DFT results

- B20 CoGe [P213], -1.2% biaxial strain in the (001) plane: sX-LDA calculated band gap Eg 0.0 eV [measured: unstrained CoGe (P213): band gap 0 eV (metallic, no gap)]
- As4SiS8 [F-43m], at 4.5 GPa: HSE06 calculated smallest valence-to-conduction band gap at the same k-point 2.398 eV, median photon energy of the optical transitions 4.464 eV
- α-Sr2VO4, -1.5% biaxial strain in the (001) plane: PBEsol+DMFT calculated band gap Eg 0.0 eV [measured: Sr2VO4 (I4/mmm): band gap 0.2 eV (film, optical conductivity)]
- cesium hexafluorobromate(V) [R-3m], +1.5% uniaxial strain along [0001]: HSE06 (remark: doubtful) conduction-band effective mass 2.44 m₀
- GeP4S7 [P-3m1]: LDA E_f -0.2 eV per atom
- TaV3Pd4 [Amm2]: PET-OMAD-S (machine-learned potential) mean atomic volume 14 A^3/atom
- ordered Cd0.5Zn0.5Te [Pna21]: r2SCAN conduction-band effective mass 0.10 m₀
- In3Al2PSb4 [C2]: PBEsol conduction-band effective mass 0.04 m₀
- SrPbHfNbO6 [P4/nmm], on the lattice of BaPbHfNbO6: PBEsol+DMFT calculated band gap Eg 0.0 eV
- SrMg2PbTe4 [P2/m]: WC calculated smallest valence-to-conduction band gap at the same k-point 1.377 eV
- Au3AgSn3 [Cm]: r2SCAN DOS within ~0.2 eV of EF 0.350 states/eV per atom
- ZrNbGe [P4/nmm]: MACE-MPA-0 (machine-learned potential) elastic modulus C44 87.79 GPa, Poisson's ratio (Hill) 0.325
- TeSeO4 [Ima2], -1.5% biaxial strain in the (100) plane: r2SCAN a-axis lattice constant 6.754 Å, b-axis length 12.36 Å, c 4.364 Å, mass density 4.933 g/cc, avg. NN distance rNN 1.776 Å, minimum distance from Te to its nearest neighbors 1.904 Å [measured: unstrained TeSeO4 (Cc): density 4.927 g/cm³ (X-ray diffraction)]
- Zr2Ir3CuSi4 [P-4m2], +3% biaxial strain in the (001) plane: PBEsol mean atomic volume 16 A^3/atom
- aluminium diboride [P6/mmm], -1% uniaxial strain along [1-100]: r2SCAN c 3.266 Å, mass density 3.208 g/cc, avg. NN distance rNN 1.931 Å, minimum distance from B to its nearest neighbors 1.714 Å, longest B bond length in the first coordination shell 1.726 Å, mean transverse normal strain 0.069 % [measured: unstrained AlB2 (AlB2 type, hP3, P6/mmm): a = 3.006, c = 3.252 Å; unstrained AlB2 (P6/mmm): density 3.19 g/cm³ (298 K)]
- Ba2AgAuIn [Pmmn]: PET-MAD-S 1.6 (machine-learned potential) E_f -0.6 eV per atom
- Ag2HgSiSeTe3 [P1]: TPSS (remark: doubtful: it includes the strain energy of another functional's geometry) E_f 0.0 eV per atom
- NbPd7 [Fm-3m], at 3 GPa: LDA DOS within ~0.2 eV of EF 0.762 states/eV per atom
- Heusler FeCo2Ge: LDA ⟨vF⟩ 1.951 10⁵ m/s, spin polarisation near the Fermi level -71.03 %, maximum spin magnetic moment on a single atom 2.625 Bohr magnetons
- PdSnSe4 [C2/m], started as P-1: MACE-MPA-0 (machine-learned potential) (remark: doubtful: it includes the strain energy of another functional's geometry) relative energy vs. the C2/m polymorph -0.01 meV/atom
- Mn4PAs3 [Pm]: MACE-MPA-0 (machine-learned potential) incompressibility 96 GPa
- Sr2RuCuZn6 [C2/m], +1% biaxial strain in the (001) plane: PET-OMat-S (machine-learned potential) strain energy 0.735 meV/atom, average in-plane stress (tensile positive) 0.554 GPa
- Cd5ZnS3Te3 [Cm]: PBEsol conduction-band effective mass 0.08 m₀
- Zr2TiS2Se4 [P3m1], -1% biaxial strain in the (0001) plane: r²SCAN+D3(BJ) (remark: doubtful: the gap is so narrow that the bands may be crossed or inverted) calculated smallest valence-to-conduction band gap at the same k-point 0.328 eV